At the GGA-PBEsol level, SnZn4Te5 in I4/mmm shows a volume of 24.4 Å³/atom.
At the DFT-LDA level, MgPb3S4 in C2/m shows a hole mass (harmonic mean over directions) of 0.226 m_e.
According to PET-OMat-S+D3(BJ) (machine-learned potential), TaLuO4 in C2/m has a lowest optical phonon at the zone centre (negative if imaginary) of 57.16 cm⁻¹, a mean lattice thermal conductivity at 300 K of 7.138 W/(m K) and a mean lattice thermal conductivity at 300 K with a single isotope of each element of 7.142 W/(m K).
At the HSE level, HfS2 in Pca21 shows a calculated smallest direct gap of 2.310 eV.
According to HSE06+D3, BeS in P-3m1 (on the lattice of BeSe) has a mean distance to the nearest neighbour of 2.158 Å and a mean distance from the S site to its 4 nearest neighbours of 2.158 Å.
According to r²SCAN, NbIrCo in P63/mmc (+3.6% uniaxial strain along [11-20]) has a lowest optical phonon at the zone centre (negative if imaginary) of 81.73 cm⁻¹.
According to GGA-PBEsol, MgCd2HgSe4 in I-42m (-2.4% biaxial strain in the (001) plane) (remark: without LO-TO splitting) has a highest zone-center phonon frequency of 293 cm-1.
At the r²SCAN level, ordered PbS0.25Se0.25Te0.5 in R3m (at 3 GPa) shows a lowest optical phonon at the zone centre (negative if imaginary) of 38.15 cm⁻¹.
According to GGA-PBEsol, ScAgSeTe in R-3m (at 0.5 GPa) has a calculated smallest direct gap of 1.191 eV.
At the vdW-DF level, Ga2Ir2Sc in I4/mmm shows a formation energy of -0.49 eV/atom.
At the r²SCAN level, NbTa2AsP2 in Amm2 shows a density of states within about 0.2 eV of the Fermi level of 0.160 states/eV per atom, a Drude plasma energy (mean over directions) of 2.080 eV and a resistivity times mean free path, ρλ (mean over directions) of 50.64 10⁻¹⁶ Ω m².
According to r²SCAN, ordered Ta0.5Nb0.5P in Pmm2 (+1.5% biaxial strain in the (010) plane) (remark: without LO-TO splitting) has a highest zone-center phonon frequency of 393 cm-1.
According to r²SCAN, Ni2RuSi3 in P4/mmm (on the lattice of RuNi2Ga3) has a mean distance to the nearest neighbour of 2.519 Å and a mean distance from the Si site to its 14 nearest neighbours of 2.704 Å.
At the GGA-PBEsol level, K6O2Te in P-31m shows a lowest optical phonon at the zone centre (negative if imaginary) of 17.45 cm⁻¹.
According to r²SCAN, Al5Co4Ta in P4/mmm has a phonon-limited resistivity at 300 K of 11.0 μΩ cm.
At the HSE level, GaMn3C in Pm-3m shows a density of states within about 0.4 eV of the Fermi level of 0.176 states/eV per atom, a spin polarisation near the Fermi level of 31.34 % and a largest spin moment on one atom of 3.866 μB. In experiments on it, the ordered moment is 1.54 μB (powder, for Mn, 150 K, neutron diffraction).
At the DFT-LDA level, α-WO3 in P4/nmm (remark: doubtful: it includes the strain energy of another functional's geometry) shows a formation energy of -2.48 eV/atom. Measurements on WO3 (P21/c) find a formation enthalpy of -200 kcal/mol.
According to PET-OMat-S (machine-learned potential), Ga2InSb3 in C2221 has a bulk modulus of 41 GPa.
According to r²SCAN, HfAu3S4 in P-43m (remark: without LO-TO splitting) has a highest zone-center phonon frequency of 340 cm-1.
According to HSE, InPt4Cd3 in I4/mmm has a volume of 17.1 Å³/atom.
According to SevenNet-l3i5+D3(BJ) (machine-learned potential), NO2 in P-1 (at 4 GPa) has a volume of 11.0 Å³/atom. Experimentally, NO2 (P21/c) at ambient pressure has a volume of 13.54 Å³/atom (228 K, diffraction).
According to PBEsol+DMFT, ZrNb3S5Te3 in P3m1 has a largest lasting moment of a d shell in the paramagnet of 0.269 μB, a largest instantaneous moment of a d shell of 1.741 μB and a mass enhancement of the quasiparticles of 1.138.
According to HSE, Ru3NbB in Pm-3m has a bulk modulus of 302 GPa.
At the DFT-LDA level, AlInBeS4 in I-4 shows a volume of 19.9 Å³/atom.